DFT results

Gd4TiO4Se4 (space group C2/m), Cl substituting for Se (6-fold site), 12.5% Cl by r2SCAN (remark: doubtful) → calculated widest gap near the Fermi level 0.877 eV, calculated gap between filled and empty levels 0.000 eV; vs expt.: undoped Gd4TiO4Se4 (C2/m): band gap 0.38 eV (polycrystal, transport gap)
CdMnBr2Cl2, sheet by HSE06 → electron affinity 3.49 eV